First-principles data

PBEsol gives cubic Pt<sub>6</sub>Zr<sub>2</sub>B (Fm-3m) a cell volume per atom of 15 Å^3/atom.
HSE06 gives CaCu2O3 (Pmmn) (+0.5% biaxial strain in the (001) plane) a cell volume per atom of 12 Å^3/atom.
PBEsol gives tetragonal GaMn<sub>2</sub>AgSe<sub>4</sub> (I-42m) (remark: not the ground state) a cell volume per atom of 24 Å^3/atom.
r2SCAN predicts that orthorhombic Cu<sub>3</sub>CoTi<sub>4</sub> (Pmm2) has a cell volume per atom of 14 Å^3/atom.
HSE06 predicts that monoclinic CdZn<sub>2</sub>Sn<sub>3</sub>S<sub>3</sub>Se<sub>3</sub> (Cm) has a cell volume per atom of 27 Å^3/atom.
WC gives cubic RuLa<sub>3</sub>Mg (Pm-3m) a cell volume per atom of 33 Å^3/atom.
PBEsol predicts that trigonal Ce<sub>2</sub>STeH<sub>2</sub> (P-3m1) has a cell volume per atom of 18 Å^3/atom.
HSE06+D3 predicts that trigonal PtSn<sub>2</sub>S<sub>3</sub>Se<sub>3</sub> (P3m1) (at 3 GPa) has a cell volume per atom of 21 Å^3/atom.
PBEsol gives rhombohedral NiCo<sub>4</sub>WSi<sub>9</sub> (R3m) (-2.4% uniaxial strain along [1-100]) a cell volume per atom of 13 Å^3/atom.
HSE06 gives monoclinic Au<sub>2</sub>BaSiS<sub>3</sub>Se (C2) (C2 order with 40% unlike pairs) a cell volume per atom of 26 Å^3/atom.
PET-OMat-S (machine-learned potential) gives Sr3Ga2SnGe (Imm2) a cell volume per atom of 30 Å^3/atom.
r2SCAN predicts that rhombohedral RuLaBa<sub>2</sub>O<sub>6</sub> (R-3) (-0.8% uniaxial strain along [1-100]) has a cell volume per atom of 16 Å^3/atom. Experiment gives unstrained RuLaBa2O6 (P-1) a volume of 15.59 Å³/atom (diffraction).